Computed values

KYIn₂I₆ in R3; PBEsol; static permittivity: 11
caesium bifluoride in R3̄m; r²SCAN; static permittivity: 6
bismuth antimonate in I4₁/a; SG4; static permittivity: 38; vs lab value: BiSbO4 (C2/c): static permittivity = 19.3 (powder, microwave dielectric measurement)
LaIrH6 in R-3m, +1.2% biaxial strain in the (11-20) plane; r2SCAN+D3(BJ); static permittivity: 27
BaPtSO6 in P312; r2SCAN+D3(BJ); static permittivity: 10
InB₂AlN₄ in I4̄; PBEsol; static permittivity: 11
tetragonal yttrium orthoniobate, +1.6% biaxial strain in the (001) plane; r²SCAN; static permittivity: 18
Mg3Al2O6 in R3m; PBEsol; static permittivity: 10